compound & space group & system & experiment & theory & remark & total magnetic moment per atom [μ_B/atom] \\
\hline
Fe7 Pt1 & Im$\bar{3}$m, cubic & at the lattice parameters of Fe$_{7}$Ni & - & WC & - & 2.23 \\
Co2 Sb1 Si1 Y1 & I4mm, tetragonal & - & - & DFT (r2SCAN) & - & 0.30 \\
C1 Fe2 & I4/mcm, tetragonal & at the lattice parameters of Fe$_{2}$B & unstrained C1 Fe2 (ε): saturation moment per atom 1.15 μB & hybrid DFT (HSE06) & - & 1.94 \\
La2 Mn1 N1 Zn1 & P4/mmm, tetragonal & - & - & rMGGAC & - & 0.00 \\
Cs$_{2}$KCuF$_{6}$ double perovskite & - & - & - & AK13 & - & 0.20 \\
Ba2 La1 O6 Ru1 & R$\bar{3}$, rhombohedral & +1.5% (0001) biaxial strain & - & DFT (r2SCAN) & not the ground state & 0.30 \\
CrFe2ScN & P4/mmm & on the lattice of MoFe2ScN & - & hybrid DFT (HSE06) & - & 0.60 \\
Cu1 Gd1 O2 & P6$_{3}$/mmc, hexagonal & pressurized to 3 GPa & - & DFT (r2SCAN) & - & 1.75 \\
Li1 S2 Sm1 & R$\bar{3}$m, rhombohedral & - & - & DFT (r2SCAN) & - & 1.25 \\
Fe2 Mn1 Pt5 & I4/mmm, tetragonal & - & - & BEEF-vdW & not the ground state & 1.51 \\
Fe2Si & P-3m1 & +1.5% shear strain between [0001] and [11-20] & - & HSE12s & - & 1.88 \\
Al1 Ni2 Pd1 & P4/mmm, tetragonal & pressurized to 5 GPa & - & WC & - & 0.16 \\
Fe2CoSi & C2/m & - & Fe2CoSi (F-43m): saturation moment per atom 1.3 μB (polycrystal, 1.8 K, SQUID magnetometry) & hybrid DFT (HSE06) & - & 1.96 \\
Co1 Ga1 Ir2 & P4/mmm, tetragonal & - & - & DFT (LDA) & not the ground state & 0.30 \\
Co1 Cu1 Pd8 & Cmmm, orthorhombic & - & - & DFT (LDA) & - & 0.40 \\
Co3 Nb2 O8 & P$\bar{1}$, triclinic & - & - & DFT (r2SCAN) & doubtful: two programs disagree under PBEsol & 0.69 \\
Mn4CN & Fdd2 & - & - & DFT (LDA) & - & 1.24 \\
InCoF6 & R-3 & - & - & PBEsol+SOC & - & 0.50 \\
Cr1 Hf2 N3 & Immm, orthorhombic & -0.75% (001) biaxial strain & - & DFT (PBEsol) & - & 0.35 \\
Fe1 Ta2 V2 W1 & P4mm, tetragonal & - & - & DFT (PBEsol) & - & 0.04 \\
Cu1 Ir2 Mg8 Mn1 & P422, tetragonal & - & - & LAK & not the ground state & 0.39 \\
Mn4 Nb1 Ti1 & F$\bar{4}$3m, cubic & - & - & WC & - & 0.20 \\
Co1 Cu1 Sr2 & R3m, rhombohedral & - & - & DFT (LDA) & - & 0.00 \\
Hf4Zr2TiCrN4 & Imm2 & - & - & DFT (r2SCAN) & - & 0.17 \\